Calculated properties

B2NP, (11-20) film, about 7 Å thick (on the ordered crystal's own axes), with Sb for the outermost P by LDA -> EA 4.30 eV
aluminum arsenide, (110) surface plane, 16.2-Å-thick slab by HSE06 -> EA 4.07 eV; vs measured: AlAs (F-43m): electron affinity = 3.5 eV (300 K)
RbTlTe (Pnma), (010) surface, 7.7 Å film by r²SCAN+D3(BJ) -> EA 2.60 eV
Ge2N2O, (110)-cut slab, around 9 angstroms thick, outermost nitrogen swapped out for phosphorus by HSEsol -> EA 4.91 eV
Ga4TeSeS2, neutral antisite Te on the Se sublattice in a sheet, 32-atom host supercell by r2SCAN (remark: doubtful) -> EA 3.94 eV
hexagonal gallium(II) telluride, two-dimensional crystal, 4-layer by LDA -> EA 4.58 eV
tetragonal YScN2 (P4/mmm), (110) surface plane, 14.2-Å-thick slab by revPBE -> EA 2.92 eV
wurtzite indium(III) arsenide (P63mc), (10-10) surface plane, 3.8-Å-thick slab by PBE -> EA 3.74 eV; vs measured: InAs (F-43m): electron affinity = 4.9 eV